{"compound": "Ca3Al2O6", "space_group": "No. 161", "experiment": "Ca3Al2O6 (Pm-3m): volume 13.43 Å³/atom (diffraction)", "method": "HSE06", "volume [Å³/atom]": 13.5}
{"compound": "pseudocubic Si3P4", "space_group": "No. 215", "method": "r²SCANh", "static permittivity": 12.1}
{"compound": "SrHg2In2", "space_group": "No. 139", "method": "r2SCAN", "density [g/cm³]": 8.74, "energy above competing phases [meV/atom]": -6, "states at Fermi level [per eV per atom]": 0.38}
{"compound": "Na4As3", "space_group": "No. 63", "method": "r²SCAN+rVV10", "spin polarisation of the current, negative for the minority spin [%]": 0.00, "root-mean-square Fermi velocity [10⁵ m/s]": 4.73, "lowest plasma frequency of any direction [eV]": 0.48, "resistivity times mean free path [10⁻¹⁶ Ω m²]": 66.1, "resistivity times mean free path, along the best axis [10⁻¹⁶ Ω m²]": 25.4, "resistivity times mean free path, along the worst axis [10⁻¹⁶ Ω m²]": 995.0}